Calculated properties

DFT-PBEsol gives CdZn$_{3}$SSe$_{3}$ (space group P3m1) a volume of 22.9 Å³/atom.

DFT (LDA) gives Y2SnS4 (space group C2/m) an elastic Debye temperature of 285.8 K.

PET-OMAD-S (machine-learned potential) gives Hg4SSeTe2 (space group P3m1, #156) a volume of 30.8 Å³/atom.

hybrid DFT (HSE06) predicts that MnAu$_{2}$ (space group I4/mmm) (remark: without LO-TO splitting) has a highest zone-center phonon of 176 cm-1.

DFT (r2SCAN) predicts that CdHfN$_{2}$ (space group I$\bar{4}$2d) (on the lattice of ZnHfN2) has a static dielectric constant of 9.8.

DFT (r2SCAN) predicts that CaCu2SiO4 (space group I-42m) (remark: doubtful) has a mean electronic relative permittivity of 4.288 and a long-wavelength refractive index (mean over directions) of 2.071.

DFT-PBEsol gives MgZrRu4 (space group F-43m) (+3% biaxial strain in the (001) plane) a volume of 16.0 Å³/atom.

DFT (r2SCAN) predicts that MgZnCl$_{4}$ (space group I$\bar{4}$) has a computed band gap of 5.35 eV.

DFT (r2SCAN) predicts that Ca$_{2}$PdAuP$_{2}$ (space group Amm2) has a volume of 20.4 Å³/atom.

DFT-PBEsol predicts that MoTiSiGe3 (space group C2) (-1.5% biaxial strain in the (010) plane) has a lowest optical phonon at the zone centre (negative if imaginary) of 125.6 cm⁻¹.

optB86b-vdW gives Rb2PtS2 (space group Immm) (remark: doubtful: it includes the strain energy of another functional's geometry) a formation energy of -1.06 eV/atom.

PET-OMAD-S (machine-learned potential) predicts that scheelite lutetium vanadate has a volume of 11.3 Å³/atom. In experiments on LuVO4 (I41/amd), the volume is 12.80 Å³/atom (298 K, diffraction).